First-principles data

* Pb₂Si₅C [P3m1]: GGA-PBEsol atomic volume 21.4 A^3/atom
* PbHg₂MgTe₄ [R3m]: HSE atomic volume 37.8 A^3/atom
* Ag₃Ru₄ [R3̄m], -1% biaxial strain in the (0001) plane: r²SCAN atomic volume 15.0 A^3/atom
* sulfur (S) [C2/c], at 4 GPa: rev-vdW-DF2 atomic volume 20.7 A^3/atom [experimental value: S (Fddd) at ambient pressure: volume = 26.15 Å³/atom (293 K, diffraction)]
* SrCaN4 [C2], at 6 GPa: GGA-PBEsol atomic volume 12.7 A^3/atom
* In₃Ga₂As₃Sb₂ [I4̄m2]: PET-MAD-S 1.6 (machine-learned potential) atomic volume 28.6 A^3/atom
* Ni₅Cu [P6̄m2]: PET-OMat-S (machine-learned potential) atomic volume 10.9 A^3/atom
* NbW₈ [I4/mmm]: MACE-MPA-0 (machine-learned potential) atomic volume 16.2 A^3/atom